When triclinic PbAs2O2F8 (P-1) is calculated with rev-vdW-DF2, the formation energy from the elements is -1.92 eV per atom.
When LuMg2La (Fm-3m) is calculated with SevenNet-0 (machine-learned potential), the formation energy from the elements is -0.08 eV per atom.
When tetragonal GeBi2Te4 (I-4m2) is calculated with r²SCAN, the formation energy from the elements is -0.06 eV per atom. When GeBi2Te4 (R-3m) is measured, the formation enthalpy is -149.8 kJ/mol, or -0.2218 eV/atom (powder, 298 K, EMF of concentration cells).
We ran DFT-LDA on trigonal PbCdSnTe3 (P3m1) (remark: doubtful: it includes the strain energy of another functional's geometry) and found that its formation energy from the elements is -0.28 eV per atom.
We ran DFT-LDA on TaCu2 (Fd-3m) (remark: doubtful: it includes the strain energy of another functional's geometry) and found that its formation energy from the elements is 0.14 eV per atom.
We ran r2SCAN-L on orthorhombic Be8HfNb3 (Fmmm) (remark: doubtful: it includes the strain energy of another functional's geometry) and found that its formation energy from the elements is -0.21 eV per atom.
When rhombohedral Ag3Cu2NiSn2 (R3m) is calculated with PET-OMat-S (machine-learned potential), the formation energy from the elements is 0.04 eV per atom.
We ran PBEsol+D3(BJ) on orthorhombic MgCdZnSe3 (Imm2) and found that its formation energy from the elements is -0.74 eV per atom.
When monoclinic MgCd2Hg2Se5 (C2/m) is calculated with GGA-PBEsol, the formation energy from the elements is -0.45 eV per atom.
We ran SevenNet-l3i5 (machine-learned potential) on LiBi (P4/mmm) and found that its formation energy from the elements is -0.37 eV per atom.
We ran GGA-PBEsol on orthorhombic GaAl5SbAs5 (Pmm2) and found that its formation energy from the elements is -0.35 eV per atom.
We ran SevenNet-0 (machine-learned potential) on tetragonal Pt2Ni3 (I4/mmm) and found that its formation energy from the elements is -0.05 eV per atom.